Calculated properties

AlInO3 [P63/mmc], Ga substituting for Al, 1 in 8
functional: mBJ
calculated largest Eg near the Fermi energy: 4.233 eV
calculated energy gap between occupied and unoccupied states: 4.233 eV

trigonal BaSi2 [P-3m1], (11-20) surface, 6.1 Å film
functional: DFT-PBEsol
calculated E_gap: 0.0 eV
experimental value: bulk BaSi2 (Pnma): band gap 1.3 eV

hexagonal BaAu5 [P6/mmm, hexagonal]
functional: DFT-r2SCAN
a-axis length: 5.882 Å
c-axis lattice parameter: 4.476 Å
experimental value: a = 5.69, c = 4.542 Å (diffraction)

rhombohedral GaAl4PAs4 [R3m, rhombohedral], (11-20) face, 8.0 Å slab
functional: PBEsol0
ionisation energy: 6.2 eV

triclinic Sb2SeTe2 [P1, triclinic], neutral Te-site vacancy (site 2 of 4), supercell size: 30 atoms, reference: pure elements
functional: MACE-MPA-0+D3(BJ) (machine-learned potential)
formation energy E_f: 1.5 eV

MgO [F-43m], (110) surface, 9.6 Å film
functional: DFT (LDA)
average nearest-neighbor distance ⟨dNN⟩: 1.915 Å
slab thickness d between the centres of the outermost atoms: 7.907 Å
shortest interatomic contact: 1.859 Å

RuNiAl3 [I4mm]
functional: DFT-PBE
density of states N(E) averaged over approximately EF ± 0.4 eV: 0.289 states/eV per atom

orthorhombic W3Ge2Si4 [Fmm2, orthorhombic], (010) face, 20.8 Å slab
functional: DFT-PBE
surface energy per unit area: 1.9 J m⁻²

trigonal W2Mo2S7Te [P3m1, trigonal], S-site N (site 5 of 7), 1-in-21 replacement
functional: DFT-PBEsol
calculated energy gap between occupied and unoccupied states: 0.000 eV

hexagonal Pd6Si2Ge [P-6, hexagonal]
functional: LDA (VWN)
remark: doubtful: it includes the strain energy of another functional's geometry
Pd2Si–Pd2Ge mixing energy (P-62m endmembers as reference): -13.37 meV atom⁻¹

rhombohedral GeCr2SiSe6 [R3, rhombohedral], free-standing 2D crystal, 2 ML
functional: DFT (LDA)
magnetic moment per atom: 0.6 Bohr magnetons per atom

tetragonal Ca2ZnBN3 [I4/mmm, tetragonal]
functional: MACE-MPA-0 (machine-learned potential)
average volume per atom: 14 Å3/atom

half-Heusler HfNiSn [F-43m], Al substituting for Sn, 1 in 8
functional: PET-OMat-S (machine-learned potential)
energy of substitution: 0.3 eV

TiMoN2 [P-3m1], (10-10) surface, 7.4 Å film
functional: DFT-PBEsol
density of states N(E) averaged over approximately EF ± 0.2 eV: 0.579 states/eV per atom

BiSb3Se2Te4, free-standing 2D crystal
functional: DFT-PBE
ionisation energy: 5.1 eV

rhombohedral Ga2Al2AsSb3 [R3m, rhombohedral]
functional: DFT-PBEsol
calculated energy gap between occupied and unoccupied states: 0.000 eV